Computed values

| Crystal | Symmetry | Case | Theory | Theoretical min. direct gap [eV] | experiment |
|---|---|---|---|---|---|
| Hf4Se3S5 | Cm | - | PBE0@PBE | 2.262 | - |
| tetragonal SnGeC₁₄ | P4̄m2 | at a pressure of 4 GPa | PBE0@PBE | 3.548 | - |
| trigonal SnSiC₂ | P3m1 | - | GW (G₀W₀@PBE) | 2.729 | - |
| rhombohedral GaAlSb₂ | R3m | - | r²SCAN+D3(BJ) | 0.698 | - |
| tetragonal Cd₂SeTe | P4̄m2 | (001) in-plane biaxial strain of -2.4% | GW (G₀W₀@PBE) | 1.021 | - |
| Hf2ZrTiS8 | P2/m | +4.5% uniaxial strain along [010] | GW (G₀W₀@PBE) | 1.371 | - |
| ZrS2 | - | sheet, -2% biaxial strain in its plane | PBE | 1.659 | - |
| cubic VCoSi | F4̄3m | (001) in-plane biaxial strain of +3% | LDA | 0.702 | - |
| SnSe2 | - | sheet, -1.2% uniaxial strain in its plane, at right angles to a shortest lattice vector | r2SCAN | 1.381 | - |
| Zn4InScO7 | P63/mmc | on the lattice of Zn4InGaO7 | HSE06 | 2.998 | - |
| orthorhombic CaCdS₂O₈ | Amm2 | uniaxial strain ∥ [100]: +2.4% | HSE06@PBE | 5.948 | - |
| fluorite calcium difluoride | - | uniaxial strain ∥ [001]: +1% | HSE06@PBE | 9.725 | unstrained CaF2 (Fm-3m): smallest direct gap = 12.1 eV (far-UV reflectance) |
| MgZnO2 | Pmma | -1% biaxial strain in the (100) plane | LDA | 2.371 | MgZnO2 (alloy, P63mc): band gap = 4.5 eV (film) |
| rhombohedral InAlO₃ | R3c | (112̄0) in-plane biaxial strain of +3% | PBEsol | 2.238 | - |
| monoclinic Mg₄HfSiO₈ | C2/m | - | HSE06@PBE | 5.118 | - |
| hexagonal LuH₂Cl | P6/mmm | - | PBE0 | 2.803 | - |
| rhombohedral Zn₃In₂O₆ | R3m | - | PBEsol | 0.551 | Zn3In2O6 (lamellar, wurtzite-type ZnO slabs interspersed with InO3 lamella, R-3m): band gap = 2.6 eV |
| monoclinic Ba₂LaTaO₆ | C2/m | (001) in-plane biaxial strain of -1% | HSE06@PBE | 5.582 | - |
| fluorite-type strontium difluoride | - | (001) in-plane biaxial strain of -0.75% | GW (G₀W₀@PBE) | 10.40 | - |
| cubic lead titanium oxide | Pm3̄m | Pmmm prior to relaxation | HSE06 | 2.731 | - |
| BaMgTe2O7 | Ama2 | +1.5% uniaxial strain along [100] | LAK | 2.933 | - |
| orthorhombic Mg₇S₆Se | Imm2 | - | HSE06 | 3.988 | - |
| monoclinic Mo₄SSe₇ | Pm | uniaxial strain ∥ [100]: -2% | PBE0@PBE | 2.320 | - |
| orthorhombic SnGeO₄ | Pmn2₁ | - | HSE06@PBE | 2.363 | - |
| tetragonal Sc₂InAlN₄ | I4̄m2 | - | PBE0 | 3.520 | - |
| NaMgAs | P4/nmm | -1.5% uniaxial strain along [100], other dimensions held | mBJ | 2.351 | - |
| hexagonal W₃MoS₈ | P6̄m2 | uniaxial strain ∥ [11̄00]: +1% | LDA | 1.408 | Mo0.25W0.75S2 (alloy, P63/mmc): optical gap = 1.9 eV (1 layer, reflectance contrast at room temperature) |
| cubic perovskite strontium titanium oxide | - | at a pressure of 16 GPa | GW (G₀W₀@PBE) | 3.772 | SrTiO3 (cubic perovskite, Pm-3m) at ambient pressure: smallest direct gap = 3.75 eV |
| germanium monotelluride | - | isolated sheet | HSE06@PBE | 1.180 | - |
| elpasolite-type Cs₂AgInF₆ | - | - | PBEsol | 1.911 | - |
| zinc-blende gallium(III) nitride | - | at a pressure of 4.5 GPa | GW (G₀W₀@PBE) | 2.815 | GaN (cubic, F-43m) at ambient pressure: band gap = 3.23 eV (300 K) |
| Tl2ClI | - | sheet | HSE06@PBE | 2.804 | - |